Computed values

crystal & space group & case & expt. & functional & remark & result \\
\hline
Li3AsO4 & I-42m & - & - & DFT (r2SCAN) & - & net magnetic moment 0.00 μB/atom \\
Ti3Nb5 & Im-3m & - & - & DFT (PBE) & - & volume 17.6 Å³/atom \\
La2SnO2S3 & Pnma & - & - & DFT (r2SCAN) & - & share of O p in the valence edge 21 % \\
Fe5CrO8 & C2/m & - & - & r2SCAN+U & - & density 5.11 g/cm³; energy above competing phases 5 meV/atom \\
KHgBi & P63mc & spin polarization neglected & - & hybrid DFT (HSE06) & - & computed band gap 0.00 eV \\
UAs & R-3m & - & UAs (Fm-3m): cohesive energy = 1046 kJ/mol, or 5.421 eV per atom (heats of formation); UAs (NaCl type, Fm-3m): density = 10.81 g/cm³ & DFT (r2SCAN) & - & density 10.12 g/cm³; energy above competing phases -245 meV/atom; cohesive energy 5.37 eV/atom; states at Fermi level 0.57 per eV per atom \\
Ni5V2O10F2 & C2 & - & - & hybrid DFT (HSE06) & - & computed least direct gap 2.08 eV \\
KInTe & P63/mmc & - & - & hybrid DFT (HSE06) & - & computed band gap 1.02 eV \\
PdPtSi & P4/nmm & no spin & - & DFT (r2SCAN) & - & density 12.12 g/cm³; cohesive energy 5.48 eV/atom; states at Fermi level 0.146 per eV per atom \\
Na6FeCl8 & Fm-3m & - & - & r2SCAN+rVV10 & - & computed least direct gap 1.25 eV \\
K3NaFeCl6 & P21/m & element: Fe & - & PBEsol+U+V (U and V by linear response) & - & band gap by PBEsol+U+V 3.23 eV \\
RaBaPb & Pm & - & - & hybrid DFT (HSE06) & - & computed band gap 0.19 eV \\
K2RuSbO6 & R-3 & - & - & DFT (r2SCAN) & - & cohesive energy 4.30 eV/atom \\
ThOs2Be2 & I4/mmm & - & - & DFT (PBEsol) & - & net magnetic moment 0.00 μB/atom \\
KLa(CO3)2 & R-3 & - & - & r2SCAN+rVV10 & - & density 3.30 g/cm³; cohesive energy 6.06 eV/atom \\
Na5TlSe4 & C2 & - & - & DFT (r2SCAN) & - & net magnetic moment 0.00 μB/atom \\
cotunnite-type SnCl2 & Pnma & - & band gap = 3.9 eV & hybrid DFT (HSE06) & - & computed band gap 3.48 eV \\
Yb2OsRh3B4 & C2 & spin polarization neglected & - & DFT (r2SCAN) & - & bulk modulus 175 GPa \\
YWO4Br & C2/m & - & - & DFT (r2SCAN) & - & density 5.52 g/cm³; energy above competing phases 5 meV/atom; cohesive energy 6.28 eV/atom \\
CaSnN2 & P63/mmc & - & CaSnN2 (R-3m): band gap = 2.3 eV (UV-vis diffuse reflectance) & hybrid DFT (HSE06) & - & computed least direct gap 2.67 eV \\
LiMgVF7 & C2221 & - & - & r2SCAN+U & - & computed least direct gap 1.57 eV \\
CrVO4 & Pnc2 & - & - & r2SCAN+U & - & formation energy -2.33 eV/atom \\
K2P3 & Fmmm & - & - & HSEsol & - & formation energy -0.46 eV/atom \\
La2RhI2 & P-3m1 & - & - & vdW-DF-cx & - & volume 33.7 Å³/atom \\
ScCrF5 & C2/c & - & - & DFT (r2SCAN) & the magnetic order is undecided & largest atomic moment 3.02 μB; magnetisation 0.45 T; lead of parallel spins over the best other order 0.0 meV per magnetic atom \\
K2Pb2O3 & I213 & - & - & DFT (PBE) & - & formation energy -1.25 eV/atom \\
NaCl3 & Pm-3n & - & - & DFT (r2SCAN) & - & net magnetic moment 0.00 μB/atom \\
olivine LiCoPO4 & - & - & - & r2SCAN+U & - & density 3.77 g/cm³; energy above competing phases -5 meV/atom \\
KScTe2 & R-3m & - & - & hybrid DFT (HSE06) & - & computed least direct gap 2.25 eV \\
CoF3 & C2/c & - & CoF3 (R-3c): ordered moment = 4.4 μB (for Co, 4.2 K) & DFT (r2SCAN) & - & largest atomic moment 3.01 μB; magnetisation 0.00 T; lead of parallel spins over the best other order -155 meV per magnetic atom \\
Li2HgO2 & R-3 & - & - & hybrid DFT (HSE06) & - & computed least direct gap 3.87 eV \\
CsNiCl3 & Pm-3m & - & - & r2SCAN+U+rVV10 & - & net magnetic moment 0.00 μB/atom \\